{"formula": "amorphous SiO2 with 4.1 OH per nm²", "case": "reaction O-H* + O-TaCl4* → (O)2TaCl3* + HCl (later ligand exchange; following O-H* + TaCl5 → O-TaCl4* + HCl; the grafted Ta is bonded to one O and one OH of the surface), 1.45 nm² cell", "xc": "transition-state theory on ωB97M-V//r²SCAN+rVV10", "remark": "r2SCAN+rVV10 missed its lab check on barriers; a higher saddle may lie on the way; one patch of a glass that a learned potential made; the products lie above the transition state; the saddle may be that of another motion", "log10 k (k in s⁻¹) at 100 °C": 7.3, "log10 k (k in s⁻¹) at 200 °C": 8.4, "log10 k (k in s⁻¹) at 300 °C": 9.2, "log10 k (k in s⁻¹) at 400 °C": 9.7}
{"formula": "4H-SiC", "sg": "P63mc", "case": "interstitial H next to interstitial O, in its lowest form at each charge", "xc": "HSE06", "remark": "not checked against measurements", "E_f(strained) − E_f(unstrained) for q = -1 at E_F = E_VBM, hydrostatic ΔV/V_0 = -1.5% [meV]": 275, "E_f(strained) − E_f(unstrained) for q = -1 at E_F = E_VBM, hydrostatic ΔV/V_0 = +1.5% [meV]": -268, "strain-induced shift in formation energy under +2% in-plane biaxial strain on (001), q = -1, E_F = E_VBM [meV]": -846, "formation energy at -1% strain under [100] uniaxial stress relative to the unstrained crystal, charge state -1, energetically most favourable orientation, Fermi level at the valence band maximum [meV]": -37, "formation energy at +1% strain under [100] uniaxial stress relative to the unstrained crystal, charge state -1, energetically most favourable orientation, Fermi level at the valence band maximum [meV]": -245}
{"formula": "gaseous RhHF2⁻", "case": "doublet, anion of: difluorohydridorhodium", "xc": "ωB97X-D3(BJ)", "zero-point vibrational energy (ZPVE) [eV]": 0.257}
{"formula": "H2 adsorbed on H-precovered Mo(321) with 13.5 H atoms per nm²", "case": "in-plane cell area 1.11 nm²", "xc": "RPBE//rev-vdW-DF2", "remark": "the same calculation in rev-vdW-DF2 missed its lab check on clean surfaces", "adsorbate binding energy (negative = attractive) [eV]": 0.05}
{"formula": "amorphous oxide with a metal composition of In:Ga:Zn = 1:3:6", "case": "O atom (neighbours Ga at 1.84 Å (which has 4 O), Zn at 2.00 Å (4 O), Zn at 2.03 Å (4 O), Zn at 2.04 Å (5 O)), no defects, quench #1, broadening = 1 eV, energy calibrated to expt. ZnO peak", "xc": "r²SCAN with a full core hole", "remark": "such values missed their lab check; a learned potential made the glass", "O K-edge XANES onset energy at σ = 0.25 Mb [eV]": 532.62, "spectral centroid E_c of the oxygen K-edge absorption in the range 528 to 548 eV [eV]": 538.69, "energy of the sole O K-edge XANES peak [eV]": 537.2}
{"formula": "the reaction cyclo[CCHCHCHCHCH]* → cyclo[CCCHCHCHCH]* + H* on Si-terminated tetragonal WSi2(112)", "xc": "r²SCAN+rVV10//rev-vdW-DF2", "remark": "the same calculation in rev-vdW-DF2 missed its lab check", "E_TS − E_IS, with the adsorbed reactant as initial state [eV]": 1.66}
{"formula": "PtSi thermal ALD (PtF6 → SiH2Cl2 pulse sequence) on PtSi(011) (Si-terminated, b < a < c)", "case": "doses: 10 Pa for 2 s then 100 Pa for 10 s, with 5 s purges", "xc": "a mean-field microkinetic model on RPBE//rev-vdW-DF2 (worse than guessing on published processes)", "remark": "this model missed its lab check; saturation is unsure, as dense layers rebuild the surface; no growth of PtSi; that may be false, as this functional puts deposition too far uphill; not yet steady", "net Pt gain per ALD cycle at a substrate temperature of 300 °C [atoms/nm²]": -0.013, "net Si gain per ALD cycle at a substrate temperature of 300 °C [atoms/nm²]": -0.013}
{"formula": "gaseous AlI2", "case": "name: aluminium diiodide", "xc": "B2GP-PLYP-D3(BJ)//ωB97X-D3(BJ)", "adiabatic ionization energy [eV]": 7.12}
{"formula": "amorphous oxide with a metal composition of In:Ga:Zn = 1:1:4", "case": "Ga atom (bonded to 4 O; 3.41 Å from the defect) at an O vacancy (charge 0; the missing O was bonded to 1 In and 3 Zn; nearest metals Zn at 1.5 Å, Zn at 1.7 Å, Zn at 1.8 Å, In at 2.3 Å and Zn at 3.3 Å)", "xc": "r2SCAN", "remark": "not checked against measurements; a learned potential made the glass; with the core hole its sign may differ", "initial-state contribution to the Ga 1s binding energy shift from the average over Ga atoms in the defect-free film [eV]": 0.06, "initial-state chemical shift of the Ga 1s XPS binding energy from the same atom's defect-free value [eV]": 0.03}
{"formula": "gas-phase dissociative ionization e⁻ + Ni(dmap)2 → Ni(dmap) + dmap⁺ (rearranged) + 2 e⁻", "case": "dmap: 1-dimethylamino-2-propoxo", "xc": "ωB97M-V//ωB97X-D3(BJ)", "remark": "not checked against measurements", "reaction threshold energy from thermochemistry at 0 K [eV]": 9.28}
{"formula": "LuRhGe", "sg": "Pnma, #62", "case": "b is the shortest and c the longest lattice vector", "expt.": "a = 6.736, b = 4.216, c = 7.493 Å (diffraction, on the paper's own axes)", "xc": "r2SCAN", "lattice constant a [Å]": 6.752, "cell length b [Å]": 4.219, "c [Å]": 7.492}
{"formula": "gas-phase protolysis RhCp(CO)2 + HCl → RhCl(CO)2 + CpH", "xc": "ωB97X-D3(BJ)", "length of the new rhodium–chlorine bond in the first reaction product [Å]": 2.24, "Mayer bond order of the new Rh-Cl bond in the first product": 0.84, "Rh Hirshfeld charge (first product) [e]": 0.27, "H-C bond length in the second product (bond formed by the reaction) [Å]": 1.11, "Mayer bond order (MBO) of the newly formed H–C bond in the second product": 0.92}
{"formula": "an isolated pair of neutral Cu and Ba atoms", "case": "lowest electronic state found, head-on collision, by centre-of-mass energy", "xc": "scalar-relativistic MP2", "remark": "not checked against measurements", "distance of closest approach at 1 eV [Å]": 2.028, "distance of closest approach at 300 eV [Å]": 0.876, "distance of closest approach at 1000 eV [Å]": 0.644, "distance of closest approach at 3000 eV [Å]": 0.4595}
{"formula": "Al substituting for Cu at the metastable form of the coincidence interface of Al-terminated θ-CuAl2(001) with Ta-terminated WC-type TaN(0001)", "case": "1 antisite/1.08 nm², 3:15 surface-cell match, twist angle 15°, strain in TaN of 0.1% and -3.7%", "xc": "r2SCAN", "remark": "not checked against measurements; an idealized interface, with no sites tried inside the TaN; the clean interface may be only metastable; the fracture surfaces are metastable; a lower, rearranged form on a fracture surface isn't counted; the host has moments that may be an artifact; the conductor would break within itself first", "free-surface segregation energy in CuAl2, antisite on the CuAl2 fracture surface, referenced to a bulk substitutional site (negative if bound) [eV]": -0.53}
{"formula": "gas-phase dissociation SnMe3(dmae)⁺ → SnMe2(dmae) + CH3⁺", "case": "dmae: 2-dimethylaminoethoxo", "xc": "ωB97M-V//ωB97X-D3(BJ)", "remark": "not checked against measurements", "fragmentation energy at 0 K [eV]": 5.36}
{"formula": "amorphous InGaZnO4 (a-InGaZnO4)", "case": "O atom (bonded to 1 In and 3 Zn; 2.84 Å from the defect) at an O vacancy holding one H (charge +1; as H on metal; the missing O was bonded to 1 Ga and 2 Zn; nearest metals Zn at 1.9 Å, Zn at 2.1 Å, Ga at 2.1 Å, Zn at 2.8 Å and In at 3.3 Å)", "xc": "LAK on r²SCAN geometries", "remark": "such values missed their lab check; a learned potential made the glass; includes a lasting rearrangement of the glass", "¹⁷O quadrupolar coupling constant C_Q [MHz]": -1.33}